Calculated properties

formula & symmetry & experiment & method & result \\
\hline
dipotassium pentafluoroaluminate & Cmcm & K2AlF5 (P4/mmm): volume = 16.45 Å³/atom (diffraction) & r2SCAN meta-GGA & volume 15.8 Å^3/atom \\
Mg24Pt16Zn9 & R3m & - & r2SCAN meta-GGA & E_f -0.68 eV/atom \\